First-principles data

Within PBE, Pb$_7$SnS$_4$Se$_4$ in Cmmm (ε$_{biax}$ = -1% in the (100) plane) is found to have a volume of 28.0 Å³ per atom.

Within rVV10, PbSi$_3$C$_2$Ge$_2$ in P3m1 is found to have a volume of 17.2 Å³ per atom.

cubic SrVO$_3$ in Pm-3m was studied in PBE, where its volume equals 11.5 Å³ per atom. Experiment gives SrVO3 (Pm-3m) a volume of 11.32 Å³/atom (diffraction).

Within MACE-MPA-0 (machine-learned potential), TbAl$_4$ in Imma (ε$_{biax}$ = -1% in the (001) plane) is found to have a volume of 18.8 Å³ per atom.

Zr$_3$Ga$_2$ in P4/mbm (ε$_{biax}$ = -1.5% in the (001) plane) was studied in PBEsol, where its volume equals 19.1 Å³ per atom. In experiments on unstrained Zr3Ga2 (P4/mbm), the volume is 19.94 Å³/atom (diffraction).

Within PBE, InGaAsSb in R3m is found to have a volume of 29.8 Å³ per atom.

La$_4$N$_3$F$_3$ in P2/m (ε$_{biax}$ = -4.5% in the (001) plane) was studied in r2SCAN, where its volume equals 17.1 Å³ per atom.

Within PET-OMAD-S (machine-learned potential), CuInW$_2$O$_8$ in C2/c (ε$_{biax}$ = -1.2% in the (100) plane) is found to have a volume of 11.4 Å³ per atom. As measured, unstrained CuInW2O8 (C2/c) has a volume of 11.68 Å³/atom (diffraction).